Simulation summary

We ran HSE06+D3(BJ) on a sheet of Sn4PtS9Se (space group Cm) (2 layers) (remark: doubtful) and found that its ionization potential is 7.15 eV.
We ran PET-OMAD-S (machine-learned potential) on a two-dimensional structure of TaSn2S6 (space group C2/m) (1L) (remark: doubtful: it includes the strain energy of another functional's geometry) and found that its formation energy is -0.60 eV per atom.
When technetium incorporated on the rhenium sublattice (TcRe) in LiBa2ReN4 (space group P2_1/m) (substituted fraction x = 1/4) is calculated with DFT-HSE06, the computed widest gap near the Fermi level is 2.786 eV and the computed gap between filled and empty levels is 2.786 eV.
When neutral antisite sulfur on the tellurium sublattice (STe) (site 2 of 3) in ordered Bi2S1.5Te1.5 (space group Cm) (supercell of 30 atoms) is calculated with DFT-HSE06, the computed widest gap near the Fermi level is 0.877 eV and the computed gap between filled and empty levels is 0.877 eV. In experiments on undoped Bi2S1.5Te1.5 (alloy, R-3m), the band gap is 0.2 eV (ARPES at 10-80 K).